Calculated properties

Formula; Space group; System; Theory; Remark; Mean atomic volume [Å³/atom]; experiment
Mo4S4Se3Te; Pm; -; PET-OMAD-S+D3(BJ) (machine-learned potential); -; 18.0; -
monoclinic ZrTiCl₈; P2; superlattice, 1/1 stacking; PBE+D3(BJ); -; 25.9; -
orthorhombic In₂GaP₂As; Imm2; -; MS2; -; 24.7; -
monoclinic Co₂Pd₂GeSi₃; Pm; -; SevenNet-0 (machine-learned potential); -; 13.7; -
NbMoSe2S2; P-6m2; 4 + 4 superlattice; PBE+D3(BJ); -; 19.2; -
SnGe3Se2S2; Pm; 1 + 1 superlattice; PET-OMat-S (machine-learned potential); -; 24.1; -
orthorhombic ScVSi₂; Pmn2₁; -; PET-OMAD-S (machine-learned potential); -; 15.0; -
orthorhombic HfPdCdZn; Pmmm; -; PBEsol; -; 17.2; -
triclinic LaYH₂O₄; P-1; superlattice, 2/2 stacking; PBE; -; 12.5; -
orthorhombic CsAuTe; Pmma; -; PET-OMat-S (machine-learned potential); doubtful: it relaxed to a cell whose proportions differ from the given one's by over 8%; 43.5; volume 39.55 Å³/atom (diffraction)
Ba2Sb; I4/mmm; -; WC; -; 40.8; -
tetragonal Sc₂AlGaN₄; P4/mmm; superlattice, 1/1 stacking; PBE; -; 10.5; -
tetragonal MnCoPtNi; P4/mmm; -; PET-OMat-S (machine-learned potential); -; 12.6; -
orthorhombic K₂AgP; Cmcm; -; r2SCAN; -; 28.1; volume 28.14 Å³/atom (diffraction)
hexagonal Hf₂MoWN₄; P-6m2; superlattice, 1/1 stacking; PBEsol; -; 10.6; -
orthorhombic InAlAsP; Pmm2; -; SevenNet-0 (machine-learned potential); -; 24.8; -
rhombohedral WSeS; R3m; superlattice, 2/2 stacking; PET-OMat-S+D3(BJ) (machine-learned potential); -; 18.8; -
ZnCdO2; P-4m2; -; WC; -; 13.9; -
orthorhombic In₂Al₂As₂BiSb; Pmm2; superlattice, 1/1 stacking; PET-OMAD-S (machine-learned potential); -; 29.1; -
orthorhombic AlGaN₂; Pmn2₁; superlattice, 2/2 stacking; PBE; -; 11.2; -
Ti2AgLi; P4mm; -; PBE; -; 17.4; -
hexagonal HgZnS₂; P6₃mc; -; PBEsol; -; 22.2; -
orthorhombic La₆LuSc; Pmm2; superlattice, 3/3 stacking; PBEsol; -; 32.2; -
monoclinic TiPtSiGe; Pm; superlattice, 1/1 stacking; LAK; -; 16.4; -